DFT results

Fe3CoNi2 (P3m1, No. 156) by MS2 => calculated energy gap 0.00 eV
CdS (P63mc, No. 186), constrained to the CdSe lattice by HSE06@PBE => calculated energy gap 1.61 eV [lab value: unstrained CdS (greenockite, P63mc): band gap = 2.4 eV]
Ge2Si3 (Cm) by HSE06 => calculated energy gap 1.12 eV
CsAuSe (Cmcm, No. 63) by PBE => calculated energy gap 1.62 eV
TiNbV2N4 (P3m1, No. 156) by PBEsol => calculated energy gap 0.00 eV
Cs2Ni3P2I2 (Fmm2, No. 42), at 0.5 GPa by LDA => calculated energy gap 1.01 eV
FeSi-type RuSi by HSE06@PBE => calculated energy gap 0.46 eV [lab value: band gap = 0.26 eV (electrical transport)]
ordered ScGa0.5Al0.5O3 (Cm, No. 8), -1% strain applied along the [010] axis by PBEsol => calculated energy gap 2.87 eV